DFT results

When N<sub>3</sub>Ti<sub>2</sub>Zr<sub>2</sub> (001) (C2/m, no. 12) (slab thickness = 5.1 Å) is calculated with HSE06, the calculated E<sub>g</sub> is 0.00 eV. We ran HSE06 on ordered Li<sub>2</sub>SiSe<sub>0.5</sub>S<sub>2.5</sub> (Cm, no. 8) and found that its calculated E<sub>g</sub> is 3.95 eV. We ran r2SCAN on the (11-20) surface of Nb4AlSiC2 (P-6m2) (6.3 Å film) and found that its calculated E<sub>g</sub> is 0.00 eV. When the (110) surface of SnGe3 (I-42d) (8.3 Å film, hydrogen-capped) is calculated with HSE06, the calculated E<sub>g</sub> is 1.42 eV. When SrZnO2 (P3121) is calculated with HSE06, the calculated E<sub>g</sub> is 3.86 eV. In experiments on SrZnO2 (Pnma), the band gap is 3.95 eV (nanostructure, optical absorption edge). When FeCo3B2 (Fmm2) is calculated with PBEsol, the calculated E<sub>g</sub> is 0.00 eV. We ran HSE12s on PdSeTe (P2<sub>1</sub>/m, no. 11) and found that its calculated E<sub>g</sub> is 0.00 eV. When the (110) surface of SrLaAgIn (F-43m) (11.0 Å film) is calculated with PBEsol, the calculated E<sub>g</sub> is 0.00 eV. When PtSSe (C2/m) is calculated with HSE12, the calculated E<sub>g</sub> is 0.82 eV. When Hg<sub>2</sub>MgS<sub>3</sub> (100) (Cmc2<sub>1</sub>, no. 36) (slab thickness = 12.3 Å) is calculated with HSE12, the calculated E<sub>g</sub> is 2.69 eV. When ordered ThTlAuSe<sub>2.5</sub>S<sub>0.5</sub> (Amm2, no. 38) is calculated with HSE06, the calculated E<sub>g</sub> is 2.13 eV. When the (001) surface of Mn2Fe5 (P-1) (12.3 Å film) is calculated with HSE06, the calculated E<sub>g</sub> is 0.00 eV. When Ag<sub>2</sub>In (001) (Cmcm, no. 63) (slab thickness = 12.0 Å) is calculated with r2SCAN, the calculated E<sub>g</sub> is 0.00 eV. When Bi<sub>4</sub>Sc<sub>5</sub>Se (110) (I4/mmm, no. 139) (slab thickness = 11.7 Å) is calculated with optPBE-vdW, the calculated E<sub>g</sub> is 0.00 eV. We ran r²SCAN+D3(BJ) on ScAgGa (P-62m) and found that its calculated E<sub>g</sub> is 0.00 eV. When the (010) facet of iron(II) diphosphate (Fe<sub>2</sub>P<sub>2</sub>O<sub>7</sub>) (C2/m, no. 12) (slab thickness = 8.0 Å) is calculated with PBEsol, the calculated E<sub>g</sub> is 0.25 eV. We ran PBEsol on KLiTe<sub>2</sub>Zn (100) (I-4m2, no. 119) (slab thickness = 13.0 Å) and found that its calculated E<sub>g</sub> is 1.31 eV. We ran HSE06+D3(BJ) on 3R-TaSe2 (R3m) and found that its calculated E<sub>g</sub> is 0.00 eV. As measured, TaSe2 (R3m) has a band gap of 0 eV (a metal, no gap). We ran HSE12s on Al4S4TeSe (Cm) and found that its calculated E<sub>g</sub> is 1.52 eV. When Ru<sub>2</sub>Si<sub>2</sub>Sm (100) (I4/mmm, no. 139) (slab thickness = 4.2 Å) is calculated with PBEsol+SOC, the calculated E<sub>g</sub> is 0.00 eV. We ran SG4 on Cu4InSn2Bi (Pmm2) and found that its calculated E<sub>g</sub> is 0.00 eV. We ran CAM-B3LYP on ScTeCl (Pmmn) and found that its calculated E<sub>g</sub> is 3.86 eV. We ran HSE06 on NbRhRuSc (110) (F-43m, no. 216) (slab thickness = 8.9 Å) and found that its calculated E<sub>g</sub> is 0.00 eV. We ran HSE06 on RuTi<sub>5</sub> (10-10) (P6<sub>3</sub>/mmc, no. 194) (slab thickness = 9.4 Å) and found that its calculated E<sub>g</sub> is 0.00 eV. We ran HSE06 on La3Pd2CuAl3 (P-62m) and found that its calculated E<sub>g</sub> is 0.00 eV. We ran HSE06 on calcium pyrovanadate (Ca<sub>2</sub>V<sub>2</sub>O<sub>7</sub>) (C2/m, no. 12) and found that its calculated E<sub>g</sub> is 4.91 eV. Measurements on Ca2V2O7 (P-1) find a band gap of 2.67 eV (powder, UV-visible absorption edge). We ran HSE06 on the (100) surface of RuRhNi2 (I-4m2) (5.4 Å film) and found that its calculated E<sub>g</sub> is 0.00 eV. When MnV<sub>10</sub> (001) (C2/m, no. 12) (slab thickness = 9.7 Å) is calculated with HSE06, the calculated E<sub>g</sub> is 0.00 eV. We ran PBEsol on Ir<sub>2</sub>MgNb<sub>2</sub> (100) (P4/mbm, no. 127) (slab thickness = 11.5 Å) and found that its calculated E<sub>g</sub> is 0.00 eV. We ran HISS on Fe<sub>5</sub>ScTa<sub>4</sub> (101) (P4/mmm, no. 123) (slab thickness = 8.9 Å) and found that its calculated E<sub>g</sub> is 0.00 eV. When the (010) surface of NiAgCu2Al6 (Cm) (8.2 Å film) is calculated with HSE06, the calculated E<sub>g</sub> is 0.00 eV. When CoGe<sub>2</sub>RuSr (I-4m2, no. 119) is calculated with r²SCAN+rVV10, the calculated E<sub>g</sub> is 0.00 eV.